First-principles data

With PET-OMAD-S (machine-learned potential), we obtain for HfTi4ZrN6 (No. 156) a softest optical mode frequency at q = 0 (negative if unstable) of 89.44 cm-1.

With r²SCAN, we obtain for Pt2EuSrGe6 (No. 38) a softest optical mode frequency at q = 0 (negative if unstable) of 69.75 cm-1.

Calculations on In2AuAgZr8 (No. 12) with MACE-MPA-0 (machine-learned potential) yield a bulk modulus of 97 GPa.

Calculations on Ba2HfS2Se2 (I4/mmm) (-1.2% biaxial strain in the (001) plane) with GGA-PBEsol (remark: without LO-TO splitting) yield an ω_max(Γ) of 387 cm-1.

With r²SCAN, we obtain for RhNaRb2F6 (No. 225) an atomic volume of 15.2 Å3/atom. In experiments on it, the volume is 15.31 Å³/atom (diffraction).

Calculations on GaPdYMg (No. 216) with GGA-PBEsol yield a DOS within ~0.2 eV of EF of 0.495 states/eV per atom, an average vF of 6.311 10⁵ m/s, an isotropic shear modulus μ (Hill approximation) of 28.28 GPa, a modulus of elasticity (Hill average) of 76.24 GPa, an elastic stiffness coefficient c11 of 107.1 GPa and an elastic stiffness coefficient c12 of 71.79 GPa.

With r²SCAN, we obtain for Cu2BaS2 (No. 141) a unit-cell parameter a of 6.396 Å, a lattice parameter c of 12.22 Å, a density of 4.364 g cm⁻³, a mean nearest-neighbour (NN) spacing of 2.344 Å, a min. Cu–1NN distance of 2.140 Å and a longest Cu bond length in the first coordination shell of 2.140 Å.

With SevenNet-0 (machine-learned potential), we obtain for IrAsTe (No. 31) an isotropic shear modulus μ (Hill approximation) of 28.42 GPa, a modulus of elasticity (Hill average) of 78.76 GPa, a νH of 0.385, a longitudinal sound velocity vl (polycrystalline) of 3.842 km/s, an isotropic aggregate VS of 1.659 km/s and a Debye temperature ΘD from the average sound velocity of 201.8 K.

With HSE06, we obtain for Y4Se3S (No. 221) (remark: doubtful: the k-mesh, or the interpolation on it, may be too coarse) a DOS within ~0.2 eV of EF of 0.557 states/eV per atom.

Calculations on SnCu10Ge (No. 12) with r²SCAN yield an atomic volume of 12.6 Å3/atom.

Calculations on La3Y2LuSb3Bi3 (Cm) with GGA-PBEsol yield a longitudinal sound velocity vl (polycrystalline) of 3.613 km/s, an isotropic aggregate VS of 2.022 km/s and a Debye temperature ΘD from the average sound velocity of 211.9 K.

Calculations on ZnRh2Ir (No. 119) with SCAN+rVV10 yield a DOS within ~0.2 eV of EF of 0.597 states/eV per atom and an average vF of 4.231 10⁵ m/s.

With mBEEF, we obtain for SnTi4MgC2 (No. 187) an atomic volume of 15.0 Å3/atom.

Calculations on Cd4ZnSe5 (I-4m2) with PET-OMAD-S (machine-learned potential) yield a softest optical mode frequency at q = 0 (negative if unstable) of 33.87 cm-1, an average κL at 300 K of 5.431 W/(m·K), a lattice thermal conductivity perpendicular to the c axis at 300 K of 5.972 W/(m·K) and a directionally averaged lattice thermal conductivity at 300 K without isotope scattering of 5.524 W/(m·K).

Calculations on B19 MoRh (Pmma) (+3% shear strain between [100] and [001]) with PET-MAD-S 1.6 (machine-learned potential) yield a softest optical mode frequency at q = 0 (negative if unstable) of 122.0 cm-1.

With TPSS, we obtain for MoTa4 (No. 166) (+1.5% [11-20] uniaxial strain) a DOS within ~0.2 eV of EF of 1.067 states/eV per atom.

Calculations on NbCsK2O4 (No. 82) with MACE-MPA-0 (machine-learned potential) yield a ΔHf of -2.25 eV per atom.

Calculations on ditantalum pentoxide (No. 12) (pressure: 12 GPa) with B1WC yield a theoretical lowest direct bandgap of 3.488 eV. As measured, Ta2O5 (Amm2) at ambient pressure has a band gap of 4.0 eV (powder, diffuse reflectance).

Calculations on Fe2Pb2OS2F2 (No. 139) (pressure: 2 GPa) with LDA yield a DOS within ~0.2 eV of EF of 0.400 states/eV per atom, a degree of spin polarisation around EF of -68.02 % and a largest atomic spin magnetic moment of 3.465 μ_B.

With r²SCAN, we obtain for Ni4Cr (No. 87) (remark: doubtful: the cells may be in different spin or electronic states, so their differences needn't come from the stated change) a DOS within ~0.4 eV of EF of 1.273 states/eV per atom.

With HSE06, we obtain for FeSr2O3 (No. 71) (remark: doubtful) an atomic volume of 15.0 Å3/atom.

Calculations on Al6IrAgNi2Pt2 (No. 107) with r²SCAN yield a ΔHf of -0.71 eV per atom.

Calculations on PtCuIn4 (I422) with GGA-PBEsol yield a bulk modulus of 97 GPa.

With PET-MAD-S 1.6 (machine-learned potential), we obtain for ScIn2AlN4 (Amm2) (at 4 GPa) an average κL at 300 K of 63.07 W/(m·K) and a directionally averaged lattice thermal conductivity at 300 K without isotope scattering of 63.50 W/(m·K).

With LDA, we obtain for GeSi7 (P-4m2) an atomic volume of 20.0 Å3/atom.

Calculations on SnGaCu (No. 216) with HSE06 (remark: doubtful: it includes the strain energy of another functional's geometry) yield a ΔHf of -0.01 eV per atom.

Calculations on YMg2 (No. 227) with r²SCAN yield a ΔHf of -0.12 eV per atom. As measured, YMg2 (P63/mmc) has a formation enthalpy of -0.1244 eV/atom (calorimetry).

Calculations on K2SeS (No. 186) (+4.5% equibiaxial strain in (0001), other strain components zero) with GGA-PBEsol yield a strain energy per atom of 19.14 meV/atom and a mean biaxial stress (tension positive) of 1.966 GPa.

Calculations on WHfSi2C4 (No. 156) with GGA-PBEsol yield an atomic volume of 12.1 Å3/atom.

Calculations on Ga3InPSb3 (No. 156) (-2% [1-100] uniaxial strain) with PET-OMAD-S (machine-learned potential) yield a softest optical mode frequency at q = 0 (negative if unstable) of 28.11 cm-1.

Calculations on TiYB4 (No. 191) with HSE12 yield a bulk modulus of 218 GPa.

Calculations on strontium dioxide (No. 71) (+2% [100] uniaxial strain, lateral dimensions fixed) with MGGAC yield a theoretical bandgap of 3.08 eV.